InAlPBi in R3m was studied in AM05, where its density of states within about 0.2 eV of the Fermi energy equals 0.225 states/eV per atom and its mean Fermi velocity ⟨v_F⟩ equals 4.118 10⁵ m/s.
orthorhombic GeS was studied in revPBE, where its theoretical bandgap energy equals 1.11 eV. In the lab, it shows a band gap of 1.8 eV (300 K).
Within LDA, MoSeTe in R3m (+1.5% shear strain between [1-100] and [0001]) is found to have a theoretical direct gap E_g,dir of 1.363 eV.
Within HSE06@PBE, MgSn3O4 in P4mm (at 8 GPa) is found to have a theoretical direct gap E_g,dir of 1.886 eV.
Within PET-MAD-S 1.6 (machine-learned potential), hexagonal La₂F₃Br₃ in P6̄, no. 174 is found to have a bulk modulus of 58 GPa.
Within PBE, a sheet of MoS₂ is found to have an electron affinity (EA) of 4.25 eV.
monoclinic HfZrNb₂O₈ in Pm, no. 6 was studied in PBE, where its volume equals 12.5 Å^3/atom.
Within PBEsol, monoclinic Ca₂VN₃ in C2/c, no. 15 is found to have a shortest N nearest-neighbour distance of 1.740 Å and a longest center-to-vertex distance in the N coordination polyhedron of 1.859 Å.
cubic Si₃As₄ in Fd3̄m, no. 227 was studied in MACE-MPA-0 (machine-learned potential), where its formation energy per atom equals 0.11 eV per atom.
Within TPSS, hexagonal YAlO₃ in P6₃/mmc, no. 194 (uniaxial [11̄00] strain of -0.8%) is found to have a theoretical bandgap energy of 3.88 eV.
Within MACE-MPA-0 (machine-learned potential), monoclinic ordered TiSi₀.₆₂₅Ge₀.₃₇₅ in C2/m, no. 12 ((100) plane strained biaxially by -2%) (remark: doubtful) is found to have an energy relative to the unstrained structure of 3.749 meV atom⁻¹ and a mean in-plane normal stress in the tension-positive convention of -2.249 GPa.
HfTi7Si7Ge in Pm (+4.5% biaxial strain in the (001) plane, other dimensions held) was studied in r2SCAN, where its avg. NN distance r_NN equals 2.558 Å, its shortest Ge nearest-neighbour distance equals 2.549 Å and its longest center-to-vertex distance in the Ge coordination polyhedron equals 2.903 Å.
CdMg4S5 in R3m was studied in PET-MAD-S 1.6 (machine-learned potential), where its volume equals 23.2 Å^3/atom.
monoclinic ordered Ge₀.₇₅Sn₀.₂₅ in C2/m, no. 12 (strained +4.5% in shear between [001] and [010]) was studied in LDA, where its density of states within about 0.2 eV of the Fermi energy equals 0.095 states/eV per atom.
Within PBEsol, bcc Na is found to have a bulk modulus of 8 GPa. In experiments on it, the bulk modulus is 6.8 GPa (isothermal).
Within bond-order (force field), rhombohedral ordered CdSe₀.₅Te₀.₅ in R3m, no. 160 ((0001) plane strained biaxially by -2%) is found to have a volume of 29.9 Å^3/atom.
monoclinic CoNi₃B₂ in C2, no. 5 was studied in PBE, where its magnetization M equals 0.06 μB/atom.
Ba2LaSbO6 in R-3 was studied in MACE-MPA-0 (machine-learned potential), where its formation energy per atom equals -2.78 eV per atom.
Within PBE, high-temperature tetragonal La₂NiO₄ is found to have a magnetization M of 0.11 μB/atom.
MoReS2Se2 in Cm (+1.6% biaxial strain in the (100) plane) was studied in PBE+D3(BJ), where its volume equals 18.5 Å^3/atom.
orthorhombic MgSnO₂ in Pmn2₁, no. 31 (keeping the MgZnO₂ lattice) was studied in HSE06, where its theoretical bandgap energy equals 1.37 eV.
hexagonal La2O2S in P-3m1 (-0.75% biaxial strain in the (0001) plane) was studied in MACE-MPA-0 (machine-learned potential), where its softest optical mode frequency at q = 0 (negative if unstable) equals 87.45 cm^-1.
tetragonal MgH₂ was studied in CHGNet 0.3.0 (machine-learned potential), where its volume equals 10.2 Å^3/atom. Measurements on it find a volume of 10.27 Å³/atom (diffraction).
Within LDA, monoclinic CdZnV₂O₇ in C2, no. 5 ((001) plane strained biaxially by +1.5%) is found to have a volume of 12.6 Å^3/atom.